First-principles data

Calculations on an atomically thin sheet of ordered In₀.₅Ga₀.₅Te with LDA yield a lowest ω_opt(Γ) (< 0 if imaginary) of 36.02 1/cm.
Calculations on Ta₂Mo₂S₇Se in P3m1 with PBE+D3(BJ) (remark: doubtful) yield a D(E) averaged from about 0.4 eV below to about 0.4 eV above E_F of 0.338 states/eV per atom.
Calculations on ordered PtGe₀.₅Si₀.₅ in P2₁/m (-1.5% isotropic strain within the (010) plane) with PBE yield a mean atomic volume of 16 A^3/atom.
With PET-MAD-S 1.6 (machine-learned potential), we obtain for ordered Sn₀.₄Ge₀.₂Si₀.₄ in R3m a mean atomic volume of 26 A^3/atom.
With PBEsol, we obtain for Ni (nickel) an elastic tensor component C12 of 184.5 GPa, an elastic tensor component C44 of 151.0 GPa, a max. atomic spin moment m_s of 0.701 μB, a ρ_0λ averaged over transport directions of 3.861 10⁻¹⁶ Ω m², a Voigt-Reuss-Hill Poisson ratio ν_VRH of 0.294 and a polycrystalline longitudinal sound velocity of 6.333 km s⁻¹. Experiment gives Ni (Fm-3m) a C12 of 147.3 GPa (fcc), a C44 of 123.5 GPa (fcc, single crystal, 300 K, adiabatic), an ordered moment of 0.62 μB (for Ni, neutron scattering), a Poisson's ratio of 0.32 (fcc, polycrystal, derived from measured elastic moduli) and a longitudinal speed of sound of 5480 m/s (polycrystal, unmagnetized). Experiment gives Ni (Fm-3m) a product of resistivity and mean free path of 18.3 10⁻¹⁶ Ω m² (film, 295 K, by Fuchs' model, Fuchs-Sondheimer fit of resistivity against thickness).
With PBEsol, we obtain for Ta₂NbMoC₂ in P3m1 a mean atomic volume of 13 A^3/atom.
With MEAM (force field), we obtain for MnFeCo₆ in P4/mmm (-1.2% isotropic strain within the (100) plane) an energy difference ΔE with respect to the unstrained lattice of 2.361 meV/atom and a half-trace of the in-plane stress tensor (compression negative) of -2.859 GPa.
With PBE, we obtain for Ru in I4/mmm a density ρ of 11.77 g cm⁻³, an average distance from each atom to its closest neighbor of 2.662 Å, a unit-cell parameter a of 3.231 Å, a lattice parameter c of 2.732 Å and a mean Ru-site bond distance (CN = 14) of 2.834 Å. In experiments on Ru (P63/mmc), the density is 12.45 g/cm³ (wrought metal).
With r2SCAN, we obtain for BeZnS₂ in R3m a mean atomic volume of 17 A^3/atom.
Calculations on InGa₂N₃ in Imm2 with PBE yield a mean atomic volume of 13 A^3/atom.
Calculations on alpha-beryllium dichloride (+2.4% isotropic strain within the (001) plane) with rVV10 yield a hole effective mass m_h* harmonically averaged over directions of 3.044 m_e, an energy difference ΔE with respect to the unstrained lattice of 1.431 meV/atom and a half-trace of the in-plane stress tensor (compression negative) of 0.554 GPa.
With MACE-MPA-0 (machine-learned potential), we obtain for PtNiAl3 in P3m1 (-0.8% uniaxial strain along [1-100]) a mean atomic volume of 15 A^3/atom.